DFT results

| formula | symmetry | case | method | theoretical electronic band gap [eV] | experiment |
|---|---|---|---|---|---|
| tetragonal Cu₂Li₄Se₃ | I4/mmm, tetragonal | - | r2SCANh | 2.43 | - |
| orthorhombic Lu₂BaO₄ | Cmcm, orthorhombic | - | DD-r2SCANH with spin-orbit coupling | 5.42 | - |
| hexagonal rubidium(I) oxide | P-62m, hexagonal | - | an optimally tuned hybrid with spin-orbit coupling | 3.77 | - |
| rhombohedral thallium cadmium triiodide | R3c, rhombohedral | - | HSE06 | 1.74 | - |
| orthorhombic VTiO₄ | Pmn2₁, orthorhombic | - | r2SCAN | 0.46 | - |
| orthorhombic ZrHfBa₂Te₆ | Pmc2₁, orthorhombic | - | HSE06 | 0.34 | - |
| rhombohedral MoCrN₂ | R3m, rhombohedral | - | r2SCAN | 0.00 | - |
| monoclinic trilead tetraoxide | C2/m, monoclinic | - | DD-r2SCANH with spin-orbit coupling | 2.48 | Pb3O4 (P42/mbc): band gap = 2.1 eV (diffuse reflectance spectroscopy) |
| hexagonal AgSrAs | P-6m2, hexagonal | - | HSEsol | 0.00 | - |
| rhombohedral Y₃LaO₆ | R3, rhombohedral | - | HSE06 | 5.73 | - |
| triclinic Be₂ZnMg₂Se₅ | P1, triclinic | - | r2SCANh | 3.83 | - |
| orthorhombic IrPSe | Pca2₁, orthorhombic | - | DD-r2SCANH with spin-orbit coupling | 1.86 | - |
| CuHgSBr | Pmma | - | HSE06 | 1.90 | - |
| orthorhombic Mn₆SiBC₂ | Amm2, orthorhombic | - | r2SCAN | 0.00 | - |
| tetragonal FeBaH₈ | I-4m2, tetragonal | - | HSE06 | 4.21 | - |
| tetragonal Ca₂H₁₃B₃ | I-4m2, tetragonal | - | HSE06 | 4.32 | - |
| cubic TaK₃Te₄ | I-43m, cubic | - | HSE06 | 1.91 | - |
| triclinic Cr₃O₅ | P-1, triclinic | - | r2SCAN+U | 0.00 | - |
| γ-caesium tin bromide | - | - | HSE06 | 1.27 | - |
| trigonal Lu₂SbO₃Br₃ | P-3m1, trigonal | - | r2SCAN+D4 | 1.98 | - |
| AgTaI6 | C2221 | - | HSE06 | 1.46 | - |
| MoBe | Cmcm | - | r2SCAN | 0.00 | - |
| dolomite-type barium titanium borate | R-3, rhombohedral | start: r²SCAN | GW (G₀W₀@r2SCAN) | 4.97 | - |
| Sr2ZnO2Cl2 | I4/mmm | - | HSEsol | 3.43 | band gap = 3.66 eV (powder, 295 K, diffuse reflectance) |